{"formula": "InGa4P3As2", "sg": "Cm", "case": "(010) surface, 7.9 Å film", "xc": "GGA-PBEsol", "ionization energy [eV]": 5.14}
{"formula": "CrGaO3", "sg": "R3c", "case": "Ge substituting for Ga, 12.5% Ge", "xc": "r²SCAN", "net spin moment of the cell [μB]": 25, "largest spin moment on one atom [μB]": 3.078}
{"formula": "Hf2Nb2C2PN", "sg": "I4/mmm", "case": "neutral N-on-P antisite, 32-atom cell", "xc": "r²SCAN", "mean outward shift of the defect site's first shell of neighbours [Å]": -0.141, "largest shift of a host atom [Å]": 0.168}
{"formula": "CuBa2O3", "case": "film, in (001) orientation,, film thickness ~13 Å, plane indexed on the ordered lattice", "xc": "LDA", "remark": "doubtful", "density of states within about 0.2 eV of the Fermi level [states/eV per atom]": 0.114}
{"formula": "triclinic Sn2Ge3Si3", "sg": "P1", "case": "neutral Si vacancy defect (site 3 of 3), 32-atom supercell", "xc": "GGA-PBE", "mean outward shift of the defect site's first shell of neighbours [Å]": -0.342, "largest shift of a host atom [Å]": 1.100}
{"formula": "Ge2N2O", "sg": "Cmc21", "lab value": "volume = 13.68 Å³/atom (diffraction)", "xc": "GGA-PBE", "volume [Å³/atom]": 14.3}
{"formula": "trigonal TiSiC2(11-20) surface", "sg": "P3m1", "case": "4.8 Å thick", "xc": "GGA-PBE", "mean distance to the nearest neighbour [Å]": 1.892, "distance between the film's outermost nuclei [Å]": 3.379, "shortest distance between two atoms [Å]": 1.800}
{"formula": "tetragonal InSc3N4", "sg": "I4/mmm", "case": "Pb substitutional on In, sublattice concentration 1/4", "xc": "r²SCAN", "remark": "doubtful: it includes the strain energy of another functional's geometry", "substitution energy [eV]": 2.54}
{"formula": "hexagonal WHfN2", "sg": "P-6m2", "case": "Sn substitutional on W, sublattice concentration 1/9", "xc": "r²SCAN", "density of states within about 0.4 eV of the Fermi level [states/eV per atom]": 0.156}
{"formula": "trigonal Ga4Te3S", "sg": "P3m1", "case": "neutral Ga vacancy defect (site 1 of 4), (0001) biaxial strain ε = -2%, 32-atom cell, relative to the pure elements", "xc": "PBE+D3(BJ)", "defect formation energy [eV]": 1.66}
{"formula": "rhombohedral ScLuYLaO6", "sg": "R3", "xc": "SevenNet-l3i5 (machine-learned potential)", "bulk modulus [GPa]": 114}
{"formula": "orthorhombic AlGa2SbAs2", "sg": "Imm2", "xc": "GGA-PBEsol", "lattice constant a [Å]": 4.131, "lattice constant b [Å]": 4.136, "lattice constant c [Å]": 17.47, "density [g/cm³]": 4.873, "mean distance to the nearest neighbour [Å]": 2.505, "shortest distance between two atoms [Å]": 2.483}
{"formula": "monoclinic Sn2Ge6SeS7", "sg": "Cm", "xc": "rev-vdW-DF2", "density [g/cm³]": 4.589, "mean distance to the nearest neighbour [Å]": 2.495, "lattice constant a [Å]": 8.602, "lattice constant b [Å]": 7.592, "lattice constant c [Å]": 11.62, "β of the conventional cell [°]": 111.4}
{"formula": "fct PtFe", "lab value": "net moment = 1.7 μB/atom", "xc": "WC", "net moment [μB/atom]": 1.64}
{"formula": "orthorhombic TaScGe4(110) surface", "sg": "F222", "case": "4.5 Å thick", "xc": "GGA-PBE", "work function [eV]": 4.10}
{"formula": "trigonal Al4TeSe2S", "sg": "P3m1", "case": "neutral Se on the S site, 32-atom supercell", "xc": "PBE+D3(BJ)", "mean outward shift of the defect site's first shell of neighbours [Å]": 0.065, "largest shift of a host atom [Å]": 0.065}
{"formula": "PbSb2O6-type SrSb2O6(11-20) surface", "case": "10.7 Å thick", "lab value": "bulk SrSb2O6 (P-31m): band gap = 5.0 eV (powder, optical)", "xc": "HSE", "calculated band gap [eV]": 3.58}
{"formula": "rhombohedral Ga4P3As", "sg": "R-3m", "case": "Se substitutional on As, sublattice concentration 1/4", "lab value": "GaP0.75As0.25 (alloy, F-43m): band gap = 2.12 eV (300 K, indirect, single-crystal epitaxial film, optical measurement)", "xc": "r²SCAN", "calculated widest gap near the Fermi level [eV]": 0.447, "calculated gap between filled and empty levels [eV]": 0.000}
{"formula": "TiHfO4", "case": "film, in (001) orientation,, ca. 7 Å thick, in the ordered crystal's own setting, outermost O sites occupied by Se", "xc": "HSE", "ionization energy [eV]": 6.49}
{"formula": "trigonal CrMo3N4(10-10) surface", "sg": "P-3m1", "case": "12.2 Å thick", "xc": "r²SCAN", "remark": "doubtful", "work function [eV]": 4.80}
{"formula": "rhombohedral AlGaN2(11-20) surface", "sg": "R3m", "case": "7.8 Å thick", "xc": "HSEsol", "electron affinity [eV]": 3.29}
{"formula": "rhombohedral MgPbSeTe", "sg": "R3m", "case": "Bi substitutional on Pb, sublattice concentration 1/7", "xc": "r²SCAN", "lattice constant a [Å]": 4.237, "lattice constant c [Å]": 21.44, "mean distance from the doped site to its 6 nearest neighbours [Å]": 3.140, "change in volume per atom [%]": 0.099}
{"formula": "monoclinic Sn2SSe3", "sg": "Pm", "case": "two-dimensional structure, 2 monolayers", "xc": "PET-MAD-S 1.6+D3(BJ) (machine-learned potential)", "cleavage energy [J/m2]": 0.31}
{"formula": "rock-salt KF", "lab value": "formation enthalpy = -569 kJ/mol (298 K)", "xc": "SevenNet-0 (machine-learned potential)", "energy of formation [eV/atom]": -2.71}
{"formula": "tetragonal LuSi2NbO8", "sg": "I-4m2", "xc": "r²SCAN", "remark": "doubtful", "mean electron mass [m_e]": 2.35}
{"formula": "SnGe3Se4", "case": "sheet", "xc": "revPBE", "remark": "doubtful: it relaxed to a cell whose proportions differ from the given one's by over 8%", "electron affinity [eV]": 3.41}
{"formula": "trigonal MoWSe2S2", "sg": "P3m1", "case": "Bi substitutional on S (site 2 of 4), sublattice concentration 1/12", "xc": "r2SCAN+rVV10", "remark": "doubtful: the moment doesn't fit the electron count, so bands are partly filled on this k-mesh", "net spin moment of the cell [μB]": 0.874, "largest spin moment on one atom [μB]": 0.128}
{"formula": "monoclinic TiLi2O3", "sg": "C2/c", "lab value": "TiLi2O3 (A): formation enthalpy = -1670.7 kJ/mol (298 K)", "xc": "MACE-MPA-0 (machine-learned potential)", "energy of formation [eV/atom]": -2.76}
{"formula": "W2SSe3", "sg": "P-3m1", "xc": "PBE+D3(BJ)", "lattice constant a [Å]": 3.245, "lattice constant c [Å]": 25.23}
{"formula": "Ge7Si", "sg": "C2/m", "case": "(110) surface, 13.0 Å film, hydrogen-capped", "xc": "r²SCAN", "ionization energy [eV]": 4.57}
{"formula": "hexagonal H2CdO2", "case": "two-dimensional structure, 3 monolayers", "xc": "PBEsol+D3(BJ)", "cleavage energy [J/m2]": 1.01}
{"formula": "rock-salt YAs", "sg": "Fm-3m", "case": "(001) surface, 23.0 Å film", "xc": "GGA-PBEsol", "surface energy [J/m2]": 0.77}